| formula | space group | case | method | remark | result | expt. |
|---|---|---|---|---|---|---|
| cubic Pt3Cd | Pm-3m | - | PBEsol | doubtful: differences from other cells or methods may come from unequal k-meshes, smearings or other settings | lowest optical phonon at the zone centre (negative if imaginary) 115.8 cm⁻¹ | - |
| Ca2LaTaO6 | C2/m | - | DD-r²SCANH+SOC | - | calculated band gap 5.95 eV | - |
| rhombohedral CuBr3 | R-3m | on the lattice of AgBr3 | r2SCAN | - | mean distance to the nearest neighbour 2.712 Å; mean distance from the Cu site to its 6 nearest neighbours 2.797 Å | - |
| orthorhombic AgSbS | Pmn2_1 | - | PET-OMat-S (machine-learned potential) | without LO-TO splitting | highest zone-center phonon frequency 302 cm-1 | - |
| tetragonal TiCo2Pt | P4/mmm | - | WC | - | net magnetic moment 0.44 μB/atom | - |
| LaMoGeN | P4/nmm | - | PBEsol | - | formation energy -0.73 eV/atom | - |
| tetragonal BaNbCuAs2 | I-4m2 | - | r2SCAN | - | volume 22.8 Å³/atom | - |
| orthorhombic SiS2 | Ibam | +3% uniaxial strain along [100] | LDA | doubtful: it relaxed to a cell whose proportions differ from the given one's by over 8% | energy relative to the unstrained cell 0.268 meV/atom; uniaxial stress, positive in tension 0.152 GPa | - |
| Ga2Sc2BN5 | Imm2 | - | HSE06 | - | calculated band gap 3.10 eV | - |
| hexagonal V4SiC2S | P-6m2 | on the lattice of Ti4SiC2S | PBEsol | - | density of states within about 0.2 eV of the Fermi level 0.778 states/eV per atom | - |
| tetragonal GeSi3 | I-42d | - | HSE06 | - | calculated band gap 1.09 eV | - |
| monoclinic TeSe2 | C2/m | -3% biaxial strain in the (100) plane | LDA | - | calculated smallest direct gap 0.728 eV | - |
| orthorhombic Sb2Se3 | Pnma | -1% biaxial strain in the (100) plane | r²SCAN+D3(BJ) | without LO-TO splitting | highest zone-center phonon frequency 232 cm-1 | unstrained Sb2Se3 (orthorhombic Pbnm, Pnma): highest zone-centre phonon = 213.3 cm⁻¹ (single crystal, Raman spectroscopy) |
| rhombohedral CdBiSbTe | R3m | - | LDA | - | formation energy -0.02 eV/atom | - |
| monoclinic In4HgSeTe2 | P2/m | - | r2SCAN | - | volume 28.4 Å³/atom | - |
| orthorhombic In3AlSb4 | Amm2 | - | HISS | - | calculated band gap 1.16 eV | - |